DFT results

We ran GGA-PBE on ε-iron monosilicide (P2₁3) and found that its formation energy is -0.48 eV per atom. In the lab, it shows a formation enthalpy of -78.6 kJ/mol, or -0.4073 eV/atom (298 K, calorimetry by Jounel et al.).

When a neutral Fe vacancy in NiFeSb (R3m) (24-atom cell) is calculated with r2SCAN+rVV10, the net spin moment of the cell is 4.052 μB and the largest spin moment on one atom is 3.321 μB.